Simulation summary

Calculations on the C54 titanium disilicide(100) surface (4.8 Å film) with optB88-vdW yield a WF of 4.16 eV. Experiment gives TiSi2 (Fddd) a work function of 3.95 eV.

With rVV10, we obtain for the (001) surface plane of Pt (platinum) (17.9 Å film) a WF of 5.91 eV. Measurements on Pt (Fm-3m) find a work function of 5.7 eV.

Calculations on the SrLa(11-20) surface (P-6m2, No. 187) (9.6 Å film) with PBE yield a WF of 2.60 eV.

Calculations on the TaV(100) surface (P2$_1$/m, No. 11) (11.0 Å film) with RPBE yield a WF of 3.08 eV.

With LDA, we obtain for the AgCuSn(001) surface (I4/mmm, No. 139) (6.3 Å film) a WF of 4.46 eV.

With PBEsol, we obtain for the V$_3$Si$_4$As$_2$(001) surface (C222, No. 21) (12.9 Å film) a WF of 4.36 eV.

Calculations on Ta substituting for V in a sheet of VTeSe (14.3% Ta) with LDA yield a WF of 5.09 eV.

With PBE+D3(BJ), we obtain for a two-dimensional (2D) nanosheet of 2H-tantalum disulfide (3 layers) a WF of 5.93 eV. Experiment gives TaS2 (P63/mmc) a work function of 5.6 eV.